AgO4I (I-42m), (100) surface, 7.8 Å film / HSE06 / electron affinity (EA): 5.94 eV
α-SnSe, two-dimensional crystal, 4-layer stack / LDA / electron affinity (EA): 3.92 eV [experiment: SnSe (orthorhombic (GeS-type, Pnma)): electron affinity = 4.03 eV ((100) face, photoemission plus optical absorption)]
rock-salt CsCl (Fm-3m), (001) surface, 6.9 Å film / LDA / electron affinity (EA): 1.36 eV
Hf$_3$S$_5$Se (R3), two-dimensional crystal, 1-layer / r²SCAN / electron affinity (EA): 5.02 eV
Al$_2$SiO$_5$ (001) surface (Cmcm), 13.6 Å thin film / PBEsol / electron affinity (EA): 2.96 eV
Al2PAs (Cm), (010) surface, 7.9 Å film / PBEsol / electron affinity (EA): 4.36 eV
Mg$_2$PBr (11$\bar{2}$0) surface (R3m), 12.7 Å thin film / PBE / electron affinity (EA): 4.11 eV
fergusonite YNbO$_4$ (110) surface, 4.8 Å thin film / PBE / electron affinity (EA): 2.37 eV
Mg5S4Te (I-4m2), (100) surface, 8.3 Å film / PBEsol / electron affinity (EA): 3.29 eV
AgAlCl$_4$ (C2/m), two-dimensional crystal, 3-layer stack / LDA / electron affinity (EA): 3.92 eV
As$_2$S$_3$, neutral vacant S site (Va$_{S}$) (site 1 of 6) in a sheet, 20-site supercell / vdW-DF-cx / electron affinity (EA): 3.52 eV
Mg$_2$Ge, film with its surfaces parallel to the (111) planes, ~11 Å thick, outermost Mg replaced by Ca / rSCAN / electron affinity (EA): 2.14 eV
elpasolite Cs$_2$KScCl$_6$ (110) surface (Fm$\bar{3}$m), 11.7 Å thin film / PBE / electron affinity (EA): 2.89 eV
Li2TaNbN4 (C2/m), (010) surface, 6.1 Å film / LDA / electron affinity (EA): 3.25 eV
HSnPO$_3$ (Cc), two-dimensional crystal, 2-layer stack / rev-vdW-DF2 / electron affinity (EA): 2.52 eV
LiAg$_3$Cl$_4$ (100) surface (C2/m), 6.4 Å thin film / PBEsol / electron affinity (EA): 3.97 eV
moganite (SiO$_2$) (C2/c), (001) slab, 10.3 Å thin film / LDA / electron affinity (EA): 4.70 eV [experiment: SiO2 (amorphous): electron affinity = 0.9 eV (298 K)]
Mo$_2$S$_2$SeTe, two-dimensional crystal / LDA (remark: doubtful) / electron affinity (EA): 3.80 eV
wurtzite CuCl (11$\bar{2}$0) surface, 7.7 Å thin film / PBE / electron affinity (EA): 3.69 eV
TiSn$_2$S$_4$Se$_2$ (C2/m), two-dimensional crystal, 1-layer / PBE+D3(BJ) / electron affinity (EA): 5.74 eV
TiWGe$_2$Si$_2$ (110) surface (F222), 4.1 Å thin film / PBEsol / electron affinity (EA): 4.33 eV
GeZrO$_4$ (010) surface (P2$_1$/m), 7.4 Å thin film / WC / electron affinity (EA): 3.83 eV
B3 ZnO (110) surface, 8.2 Å thin film / PBE / electron affinity (EA): 4.74 eV [experiment: ZnO (phase not stated): electron affinity = 4.1 eV (from conduction band level)]
GaAl2As3 (P3m1), (11-20) surface, 8.0 Å film / PBE / electron affinity (EA): 3.95 eV
TiS$_3$ (P2$_1$/m), two-dimensional crystal, 2-layer stack / rVV10 / electron affinity (EA): 5.22 eV
PbSiGe$_2$ (010) surface (Cm), 4.2 Å thin film / LDA / electron affinity (EA): 4.36 eV
InGaNAs (11$\bar{2}$0) surface (P3m1), 7.4 Å thin film / PBE / electron affinity (EA): 4.38 eV
LiPO$_2$H$_2$ (C2/m), two-dimensional crystal, 1-layer / HSE06@PBE / electron affinity (EA): 0.68 eV
Al$_3$NAs$_2$ (100) surface (I$\bar{4}$m2), 9.4 Å thin film / PBE / electron affinity (EA): 4.23 eV
layered LiMoO$_2$ (11$\bar{2}$0) surface (R$\bar{3}$m), 5.5 Å thin film / PBEsol / electron affinity (EA): 3.00 eV
1T-HfS2 (P-3m1), sheet, 1 layer / PBE / electron affinity (EA): 5.10 eV
LaBC (100) surface (I4mm), 8.0 Å thin film / LDA+SOC / electron affinity (EA): 1.85 eV